First-principles data

PBEsol predicts that Ga4PAs2Sb [I-4] (-3% uniaxial strain along [110], other dimensions held) (remark: without LO-TO splitting) has a highest phonon wavenumber at q = 0 (without LO–TO splitting) of 353 1/cm. PBEsol predicts that La2GaAl2Ge [P-6m2] (+1% biaxial strain in the (0001) plane) (remark: without LO-TO splitting) has a highest phonon wavenumber at q = 0 (without LO–TO splitting) of 333 1/cm. r2SCAN predicts that Ba₂IrO₆Zn [Fm3̄m] ((001)-plane biaxial strain: -1%) (remark: not the ground state; without LO-TO splitting) has a highest phonon wavenumber at q = 0 (without LO–TO splitting) of 742 1/cm. PBEsol gives FK₂O₂Rh [P3̄m1] (remark: without LO-TO splitting) a highest phonon wavenumber at q = 0 (without LO–TO splitting) of 503 1/cm. r2SCAN predicts that RuTaVW [F4̄3m] (remark: without LO-TO splitting) has a highest phonon wavenumber at q = 0 (without LO–TO splitting) of 226 1/cm. PBEsol gives S₃V₂ [R3̄c] (under 4 GPa) (remark: without LO-TO splitting) a highest phonon wavenumber at q = 0 (without LO–TO splitting) of 463 1/cm. EAM (force field) predicts that ordered W₀.₈Mo₀.₂ [Fmmm] (remark: without LO-TO splitting) has a highest phonon wavenumber at q = 0 (without LO–TO splitting) of 253 1/cm. PBEsol predicts that Cu₂GeTe₃ [Imm2] ((010)-plane biaxial strain: -2%) (remark: without LO-TO splitting) has a highest phonon wavenumber at q = 0 (without LO–TO splitting) of 220 1/cm. PBEsol gives C₃Mg₂ [C2/m] (uniaxially strained by +2.4% along [001]) (remark: without LO-TO splitting) a highest phonon wavenumber at q = 0 (without LO–TO splitting) of 1718 1/cm. AM05 gives Co2PdAl3 [P4/mmm] (remark: without LO-TO splitting) a highest phonon wavenumber at q = 0 (without LO–TO splitting) of 391 1/cm. WC gives Cu2Si [Fm-3m] (remark: without LO-TO splitting) a highest phonon wavenumber at q = 0 (without LO–TO splitting) of 341 1/cm. AM05 predicts that ordered CaMg₁.₅Zn₀.₅ [R3̄m] (remark: without LO-TO splitting) has a highest phonon wavenumber at q = 0 (without LO–TO splitting) of 329 1/cm. Stillinger-Weber (force field) predicts that ZnS [P3m1] (+2% biaxial strain in the (10-10) plane) (remark: without LO-TO splitting) has a highest phonon wavenumber at q = 0 (without LO–TO splitting) of 467 1/cm. In experiments on unstrained ZnS (F-43m), the highest zone-centre phonon is 278 cm⁻¹ (at 16 K, by Raman scattering). r2SCAN gives AuSn₂ [Pnnm] ((010)-plane biaxial strain: +3%) (remark: without LO-TO splitting) a highest phonon wavenumber at q = 0 (without LO–TO splitting) of 157 1/cm. r2SCAN predicts that paramontroseite O₂V ((001)-plane biaxial strain: -2%) (remark: without LO-TO splitting) has a highest phonon wavenumber at q = 0 (without LO–TO splitting) of 629 1/cm. Experimentally, unstrained O2V (low-temperature phase, P21/c) has a highest zone-centre phonon of 710 cm⁻¹ (infrared-active, E perpendicular to a_m, infrared spectroscopy). r2SCAN gives PbSe₆Sn₅ [C2/m] (remark: without LO-TO splitting) a highest phonon wavenumber at q = 0 (without LO–TO splitting) of 144 1/cm. HSE06 gives Ta2NbAsP2 [Amm2] (remark: without LO-TO splitting) a highest phonon wavenumber at q = 0 (without LO–TO splitting) of 384 1/cm. PBEsol predicts that Au₄BaPt [Cmmm] (remark: without LO-TO splitting) has a highest phonon wavenumber at q = 0 (without LO–TO splitting) of 182 1/cm. r2SCAN+D3(BJ) predicts that ordered SnS₀.₅Se₀.₅Te [P3m1] (+2% (0001) biaxial strain, out-of-plane dimension fixed) (remark: without LO-TO splitting) has a highest phonon wavenumber at q = 0 (without LO–TO splitting) of 265 1/cm. SevenNet-0 (machine-learned potential) predicts that CrNi₂ [Cmcm] (remark: without LO-TO splitting) has a highest phonon wavenumber at q = 0 (without LO–TO splitting) of 290 1/cm. PBEsol predicts that Al₅AsN₄ [I4̄m2] (remark: without LO-TO splitting) has a highest phonon wavenumber at q = 0 (without LO–TO splitting) of 725 1/cm. r2SCAN gives GaInO₄Zn [R3m] (under 10 GPa) (remark: without LO-TO splitting) a highest phonon wavenumber at q = 0 (without LO–TO splitting) of 698 1/cm. HSE06 predicts that ordered Cd₀.₄Mg₀.₆S₀.₄Te₀.₆ [R3m] ((0001)-plane biaxial strain: +1%) (remark: without LO-TO splitting) has a highest phonon wavenumber at q = 0 (without LO–TO splitting) of 309 1/cm. r2SCAN gives CsScTe₂ [P6₃/mmc] (remark: without LO-TO splitting) a highest phonon wavenumber at q = 0 (without LO–TO splitting) of 244 1/cm. r2SCAN predicts that As₆In₇N [R3m] (remark: without LO-TO splitting) has a highest phonon wavenumber at q = 0 (without LO–TO splitting) of 497 1/cm. r2SCAN predicts that CsRb5Au2Br4 [C2/m] (-1% biaxial strain in the (001) plane) (remark: without LO-TO splitting) has a highest phonon wavenumber at q = 0 (without LO–TO splitting) of 92 1/cm. r2SCAN gives Ca2HfZrP4 [P2/m] (on the lattice of Sr2HfZrP4) (remark: without LO-TO splitting) a highest phonon wavenumber at q = 0 (without LO–TO splitting) of 310 1/cm. PBEsol predicts that O₂Sn [P3₂21] (remark: without LO-TO splitting) has a highest phonon wavenumber at q = 0 (without LO–TO splitting) of 751 1/cm. Measurements on O2Sn (rutile, P42/mnm) find a highest zone-centre phonon of 776 cm⁻¹ (single crystal, B2g, Raman). r2SCAN predicts that Al₅As₃In₂N₄ [Cm] (at the lattice parameters of In₂Ga₅N₄As₃) (remark: without LO-TO splitting) has a highest phonon wavenumber at q = 0 (without LO–TO splitting) of 678 1/cm. r2SCAN gives MoNi₄ [R3̄m] (remark: without LO-TO splitting) a highest phonon wavenumber at q = 0 (without LO–TO splitting) of 281 1/cm. rVV10 gives SSeZr [P2₁/m] ((100)-plane biaxial strain: -1.5%) (remark: without LO-TO splitting) a highest phonon wavenumber at q = 0 (without LO–TO splitting) of 309 1/cm. vdW-DF2 gives SrAg2Se2 [P-3m1] (remark: without LO-TO splitting) a highest phonon wavenumber at q = 0 (without LO–TO splitting) of 142 1/cm.